formula	symmetry	functional	result	observed
orthorhombic Ag$_2$SO$_4$	-	optB86b-vdW	formation energy from the elements -0.9 eV per atom	formation enthalpy = -170.5 kcal/mol (II, 298 K)
CsCl-type CsI	Pm-3m	r2SCAN+rVV10	optical dielectric constant 3.22	electronic permittivity = 3.02
marcasite-type RuAs2	Pnnm	DFT (PBE)	lattice parameter a 5.482 Å; length of lattice vector b 6.239 Å; cell parameter along the c axis 3.010 Å	a = 5.428, b = 6.183, c = 2.969 Å (diffraction, on the paper's own axes)
NaSc(SeO3)2	#62	BLYP	lattice parameter a 13.282 Å; length of lattice vector b 5.613 Å; cell parameter along the c axis 8.412 Å	a = 12.807, b = 5.465, c = 8.141 Å (298 K, diffraction, on the paper's own axes)
CdGeP$_2$ chalcopyrite	-	DFT (PBEsol)	formation energy from the elements -0.1 eV per atom	formation enthalpy = -97.2 kJ/mol
B1 CsH	-	revTPSS	volume 32 Å3/atom	volume = 32.40 Å³/atom (diffraction)
Heusler Mn2VAl	Fm-3m	B3LYP	volume 15 Å3/atom	-
orthorhombic SiP	Cmc2$_1$	HSE06+D3	formation energy from the elements -0.2 eV per atom	formation enthalpy = -15 kcal/mol